Experiment gives CuInSe2 (I-42d) a highest zone-centre phonon of 212 cm⁻¹ (unpolarised far-infrared reflectivity). Within GGA-PBEsol, CuInSe2 (P3m1) (remark: without LO-TO splitting) is found to have an ω_max(Γ) of 224 cm⁻¹.